DFT results

| Formula | Space group | Case | lab value | Method | Remark | Result |
|---|---|---|---|---|---|---|
| Nb-W compound NbW | Cmmm, #65 | - | - | PET-OMat-S (machine-learned potential) | - | V/N 17.1 A^3/atom |
| 1T-tantalum diselenide | - | +1% biaxial strain in the (0001) plane | - | rev-vdW-DF2 | - | lowest optical phonon frequency at Γ (imaginary shown as negative) 145.3 1/cm |
| Mn6PbGe | P-6m2 | - | - | SevenNet-0 (machine-learned potential) | - | heat of formation 0.27 eV atom⁻¹ |
| platinum nickel lead silicide PtNi3Pb2Si2 | Pm, #6 | - | - | r²SCAN | - | density of electronic states g(E) within roughly 0.2 eV on either side of the Fermi level 0.349 states/eV per atom |
| yttrium gallium indium nitride YGaInN3 | P3m1, #156 | - | - | PBEsol | - | Hill-averaged shear modulus GH 67.89 GPa; modulus of elasticity (Hill average) 181.2 GPa; single-crystal elastic constant C11 296.9 GPa; single-crystal elastic constant C12 156.0 GPa; single-crystal elastic constant C13 97.41 GPa |
| δ-titanium dihydride | - | - | volume 7.42 Å³/atom (diffraction) | r²SCAN | - | V/N 7.1 A^3/atom |
| hafnium tungsten oxide HfWO5 | Pmn2_1, #31 | at 2.5 GPa | - | LDA | - | V/N 13.6 A^3/atom |
| lead tin selenide Pb6SnSe7 | I4/mmm, #139 | +2% uniaxial strain along [001] | - | MACE-MPA-0 (machine-learned potential) | - | V/N 30.3 A^3/atom |
| hcp cadmium metal | P6_3/mmc, #194 | +2% biaxial strain in the (0001) plane | - | PBE | doubtful | average band velocity magnitude at EF 11.44 10⁵ m/s; E(ε) − E(0) 4.038 meV per atom |
| CsPbClI2 | Pmmm, #47 | - | - | PBE | - | d_max from Pb to its first coordination shell 2.830 Å |
| cubic cesium germanium tribromide | Pm-3m, #221 | at 0.5 GPa | - | PBE | - | average electron effective mass 0.13 mₑ |
| Ti2SiGe | Pmmm | +2.4% biaxial strain in the (100) plane, other dimensions held | - | PBE | - | density of electronic states g(E) within roughly 0.2 eV on either side of the Fermi level 0.652 states/eV per atom; E(ε) − E(0) 14.09 meV per atom; ⟨σ∥⟩ (tension positive) 5.718 GPa |